First-principles data

With PBEsol+D3, we obtain for the monoclinic ordered MgSe0.4Te0.6(100) surface (C2/m) (9.2 Å slab) an ionization energy of 5.23 eV.

In the lab, GeSe (Pnma) shows a smallest direct gap of 1.15 eV (single crystal, room-temperature absorption). With vdW-DF-C09, we obtain for rhombohedral GeSe (R3m) a calculated smallest direct gap of 0.484 eV.

With BLYP+D3, we obtain for monoclinic ordered BiI0.75Br0.25 (Cm) a calculated widest gap near the Fermi level of 0.690 eV and a calculated gap between filled and empty levels of 0.690 eV.

Calculations on a substitutional Cl impurity at the C site (next to 1 Nb, 4 Ta and 1 Ti) in monoclinic tantalum niobium titanium carbide Ta2Nb3TiC6 (Pm) (16.7% Cl doping) with DFT-PBEsol yield a density of states within about 0.4 eV of the Fermi level of 0.431 states/eV per atom.

With PBE+D3(BJ), we obtain for orthorhombic ordered Mg0.6Zn0.4O (Immm) (remark: doubtful: it includes the strain energy of another functional's geometry) a formation energy of -2.22 eV per atom.

In experiments on Sn (I41/amd), the mean surface energy is 0.685 J/m² (solid-vapour, at the melting point). With PET-MAD-S 1.6 (machine-learned potential), we obtain for the β-Sn(110) surface (4.2 Å slab) a surface energy of 0.47 J/m².

Calculations on the cubic Al-Ag compound Al3Ag(111) surface (Pm-3m) (11.6 Å slab) with revPBE yield a density of states within about 0.2 eV of the Fermi level of 0.424 states/eV per atom.

Calculations on a sheet of VCrBr5Cl with DFT-HSE06 yield a magnetic moment of 0.62 μB per atom.

With PBE0, we obtain for monoclinic ordered Ge1.5Si1.5N4 (C2) a calculated widest gap near the Fermi level of 5.239 eV and a calculated gap between filled and empty levels of 5.239 eV.

With MACE-MPA-0+D3(BJ) (machine-learned potential), we obtain for rhombohedral ScSbSe2Te (R3m) a shear modulus (Hill average) of 20.75 GPa, a Young's modulus (Hill average) of 51.64 GPa, an elastic constant C11 of 70.29 GPa, an elastic constant C12 of 15.46 GPa, an elastic constant C13 of 16.46 GPa and an elastic constant C33 of 65.86 GPa.

With PET-OMAD-S (machine-learned potential), we obtain for monoclinic ordered Ga0.4Al0.6As0.4Sb0.4P0.2 (Cm) a shear modulus (Hill average) of 32.22 GPa, a Young's modulus (Hill average) of 81.99 GPa, a highest zone-centre vibration of the computed cell of 411.4 cm⁻¹ and an energy of mixing from Ga2Al3As2Sb3 and Ga2Al3As2P3 in the Cm structure of 20.48 meV/atom.

With DFT-PBE, we obtain for a substitutional N impurity at the C site (site 2 of 2) in hexagonal rubidium carbide RbC8 (P6/mmm) (4.17% N doping) a density of states within about 0.4 eV of the Fermi level of 0.212 states/eV per atom.

With DFT-PBEsol, we obtain for the rhombohedral Zr3CN(0001) surface (R-3) (10.5 Å slab) a work function of 4.63 eV.

With DFT-PBE, we obtain for orthorhombic ordered Na2AgSb0.5As0.5 (Amm2) a calculated band gap of 0.64 eV.

In the lab, TiHfCN (alloy, Fm-3m) shows a Poisson's ratio of 0.21 (sound velocity). Calculations on TiHfCN (P4/mmm) with DFT-PBE yield an elastic constant C13 of 115.5 GPa, an elastic constant C33 of 605.0 GPa, an elastic constant C44 of 191.9 GPa, a Poisson's ratio (Hill average) of 0.195, a longitudinal speed of sound in a polycrystal of 7.408 km/s and a transverse speed of sound in a polycrystal of 4.560 km/s.

With DFT-PBE, we obtain for the monoclinic Sn2GeSeTe2(010) surface (P21/m) (6.5 Å slab) an ionization energy of 4.64 eV.